Simulation summary

crystal	space group	functional	result	experimental value
Cu-In compound CuIn5	P4/mmm	SevenNet-0 (machine-learned potential)	volume 24 Å³ per atom	-
C8H10Sb2	P21/c	HISS	theoretical smallest direct gap 0.370 eV; hole mass (harmonic mean over directions) 0.664 m_e	-
Mg-Ga compound MgGa	C2/m	PBEsol	volume 19 Å³ per atom	MgGa (I41/a): volume 19.16 Å³/atom (diffraction)
Hf3GeSn2	P3m1	r2SCAN	density of states within about 0.4 eV of the Fermi level 0.810 states/eV per atom	-